According to r2SCAN with HSE06 band edges, Ni on the Nb site (NiNb) in tetragonal NbO(AsO4) (P4/n) (in the growth limit that most favours this defect) (remark: further charges may be stable) has a formation energy ΔEf with the Fermi level at the center of the bandgap of 4.02 eV.
According to r²SCAN, LiNbO3-type magnesium titanate (R3c) has an effective mass of the electron polaron of 9.7 m_0.
At the r2SCAN + SOC level, monoclinic Li3Mg2RuO6 (C2/m) shows an orbital magnetic moment of ruthenium with spins along [0.36 0 1] of -0.013 μB and a μ_orb of Ru (spins ∥ b) of -0.010 μB.
At the r²SCAN level, HfPd3Pt4 (Immm) shows a hafnium electric field gradient (Vzz) of 8.05 ×10²¹ V/m², a ηQ(Hf) of 0.39, a magnitude of the Hf quadrupole coupling constant of 656 MHz and a highest pure quadrupole resonance frequency of hafnium of 138 MHz.
According to r2SCAN + SOC, Pd6PtAu (C2/m) has a μ_orb of Pt (spins ∥ [301]) of 0.256 μB, a μ_orb of Au (spins ∥ [301]) of 0.025 μB, an orbital magnetic moment of platinum with spins along [0.14 0 1] of 0.236 μB and an orbital magnetic moment of gold with spins along [0.14 0 1] of 0.032 μB.
At the r2SCAN + SOC level, orthorhombic MnVF5 (Immm) shows an orbital magnetic moment of vanadium with spins along [−0.04 1 0] of -0.037 μB.
According to r2SCAN+rVV10 with HSE06 band edges, Ba on the Au site (BaAu) in cubic Au3NbTe4 (P-43m) (remark: further charges may be stable) has a no. of unpaired e⁻ (charge -1) of 2.
At the r2SCAN shifted to the HSE06 gap level, tetragonal Fr2CuF8 (I4/mmm) shows a theoretical absorption onset relative to the band gap of 0.76 eV, a lowest photon energy with direct absorption coefficient α_dir ≥ 10 μm⁻¹ of 3.07 eV, an α_dir(589 nm) of 0.00 per μm and a photovoltaic efficiency limit of a 0.5 μm film from direct optical transitions of 3.5 %.
According to r²SCAN, tetragonal Be5Te3Se2 (I-4m2) has a one-dimensional r.m.s. amplitude of vibration of beryllium atoms at 0 K of 0.069 Å, a one-dimensional r.m.s. amplitude of vibration of tellurium atoms at 0 K of 0.036 Å and a one-dimensional r.m.s. amplitude of vibration of selenium atoms at 0 K of 0.040 Å.
According to r2SCAN + SOC, monoclinic FeCoSi2 (P2_1) has a magnetic anisotropy constant K of 0.090 MJ/m³, a MCA energy of 0.012 meV per magnetic atom, an anisotropy field of 0.79 T, a magnetic hardness parameter κ of 1.18 and a BH_max limit of 16 kJ/m³.
According to r2SCAN with HSE06 band edges, Nb on the Si site (NbSi) in monoclinic BaSi(PO4)2 (C2/m) has a no-phonon line energy for electron trapping by the defect in charge state +1 of 3.74 eV.
At the r2SCAN+U level, trigonal MnScIrO6 (P-31c) shows an iridium electric field gradient (Vzz) of 10.8 ×10²¹ V/m², a ηQ(Ir) of 0.00, a magnitude of the Ir quadrupole coupling constant of 214 MHz and a highest pure quadrupole resonance frequency of iridium of 107 MHz.
At the r²SCAN level, recoil-free γ-ray resonance absorption by iridium-193 in monoclinic CaIrZnSn (C2/m) shows a ΔEQ(Ir) of 1.26 mm/s, an iridium electric field gradient (Vzz) of 7.59 ×10²¹ V/m² and a ηQ(Ir) of 0.69.
At the HSE06 + SOC level, In0.3125Al0.5Ga0.1875N/In0.1875Al0.5Ga0.3125N on GaN(0001) (remark: this method failed a lab check: barrier for holes) shows a valence-band edge of In0.3125Al0.5Ga0.1875N above that of In0.1875Al0.5Ga0.3125N of 0.073 eV.
Experimentally, LiH (Fm-3m) has a bulk modulus of 32.35 GPa (from measured elastic constants). According to MS2, cubic LiH (lithium hydride) (Fm-3m) has a B0 of 38 GPa.
According to r²SCAN, tetragonal Sr5Sn2As (I4/mcm) has a tin electric field gradient (Vzz) of 20.4 ×10²¹ V/m², a ηQ(Sn) of 0.39, an arsenic electric field gradient (Vzz) of 1.14 ×10²¹ V/m², a ηQ(As) of 0.00, a magnitude of the As quadrupole coupling constant of 8.57 MHz and a highest pure quadrupole resonance frequency of arsenic of 4.28 MHz.
According to r²SCAN, recoil-free γ-ray resonance absorption by gold-197 in orthorhombic Ag6AuZn5 (Immm) has a ΔEQ(Au) of -0.30 mm/s, a gold electric field gradient (Vzz) of -2.56 ×10²¹ V/m² and a ηQ(Au) of 0.85.
According to r²SCAN, recoil-free γ-ray resonance absorption by gold-197 in hexagonal SrAu3Zn2 (P6/mmm) has a ΔEQ(Au) of 1.55 mm/s, a gold electric field gradient (Vzz) of 13.6 ×10²¹ V/m² and a ηQ(Au) of 0.69.
At the r²SCAN level, hexagonal La3Pt2AgIn3 (P-62m) shows a platinum electric field gradient (Vzz) of 42.8 ×10²¹ V/m² and a ηQ(Pt) of 0.00.
According to r²SCAN, non-crystalline Co90Zr10 (remark: a learned potential made the glass; the density missed its lab check) has a Young modulus of 127.303 GPa, a mean coordination by solid-angle shells of 12.520 and a mean bond length by solid-angle shells of 2.578 Å.
According to r2SCAN+rVV10 with HSE06 band edges, Tm on the Ca site (TmCa) in trigonal CaBr2·6H2O (P321) (remark: 4f levels left out) has a (+/-) transition level above the valence band of 3.42 eV and a (+/-) transition level below the conduction band of 1.95 eV.
At the r²SCAN level, HfPtSn (F-43m) shows a hole-polaron mass m_pol of 0.67 m_0.
According to r²SCAN, Sc2PtAu (P4/mmm) has a gold electric field gradient (Vzz) of 0.36 ×10²¹ V/m² and a ηQ(Au) of 0.00.
According to r2SCAN with HSE06 band edges, an AuGa2/AlP(001) Schottky junction (remark: this method failed a lab check: a barrier's change between two contacts on one III–V crystal; this method failed a lab check: a barrier's change between two nitrides or other such compounds on Si or Ge) has a Schottky barrier Φn of 1.06 eV and a Schottky barrier Φp of 1.20 eV.
At the HSE06 + SOC level, positive charge carriers (holes) in rhombohedral ZnGeAsP (R3m) shows a Seebeck coefficient at 300 K and a carrier concentration of 1e+18 cm⁻³ of -8 μV/K, a Seebeck coefficient at 300 K and a carrier concentration of 1e+19 cm⁻³ of 170 μV/K, a Seebeck coefficient at 300 K and a carrier concentration of 1e+20 cm⁻³ of 110 μV/K and a Seebeck coefficient at 300 K and a carrier concentration of 1e+21 cm⁻³ of 29 μV/K.
At the r²SCAN level, orthorhombic Sr3Pt2Au2Ge4 (Immm) shows a platinum electric field gradient (Vzz) of 11.4 ×10²¹ V/m², a ηQ(Pt) of 0.07, a gold electric field gradient (Vzz) of 35.9 ×10²¹ V/m², a ηQ(Au) of 0.31, a magnitude of the Au quadrupole coupling constant of 474 MHz and a highest pure quadrupole resonance frequency of gold of 241 MHz.
At the r²SCAN level, TaRh2Au (Pmmn) shows a gold electric field gradient (Vzz) of 5.50 ×10²¹ V/m², a ηQ(Au) of 0.81, a magnitude of the Au quadrupole coupling constant of 72.8 MHz and a highest pure quadrupole resonance frequency of gold of 40.2 MHz.
At the r2SCAN+rVV10 with HSE06 band edges level, a PtS2/PbI2 van der Waals heterostructure shows a conduction-band edge of PtS2 above that of PbI2 of 0.067 eV.
When CuFeO2 (R-3m) is measured, the formation enthalpy is -512.9 kJ/mol, or -1.329 eV/atom (298 K, Kubaschewski's thermochemical tables). According to PBE0, delafossite cuprous ferrite (R-3m) has a formation energy of -1.29 eV atom⁻¹.
According to r²SCAN, rhombohedral V2PtC (R-3m) has a platinum electric field gradient (Vzz) of -1.41 ×10²¹ V/m² and a ηQ(Pt) of 0.00.
According to r²SCAN, Ti2FeAu (P4/mmm) has a gold electric field gradient (Vzz) of -15.7 ×10²¹ V/m², a ηQ(Au) of 0.00, a magnitude of the Au quadrupole coupling constant of 208 MHz and a highest pure quadrupole resonance frequency of gold of 104 MHz.
At the r²SCAN level, recoil-free γ-ray resonance absorption by iridium-193 in orthorhombic ScIrPtGa (Pmmm) shows a ΔEQ(Ir) of 2.06 mm/s, an iridium electric field gradient (Vzz) of 13.1 ×10²¹ V/m² and a ηQ(Ir) of 0.37.